Computed values

* RuO4 (C2/c, No. 15), ε_biax = +0.75% in the (100) plane: rev-vdW-DF2 volume per atom 15.5 A^3/atom
* Li2MnFeO4 (P2), -1.5% biaxial strain in the (001) plane, other dimensions held: PBE max. atomic spin moment ms 3.484 Bohr magnetons, strain energy per atom 3.920 meV per atom, average of the two in-plane principal stresses (tension taken as positive) -4.721 GPa
* CuAu-ordered CuInTe2: MS2 volume per atom 29.4 A^3/atom; vs measured: CuInTe2 (I-42d): volume 29.33 Å³/atom (diffraction)
* In2PAs (P-4m2, No. 115), ε_biax = +1% in the (001) plane: HSE06 calculated minimum vertical band gap 1.027 eV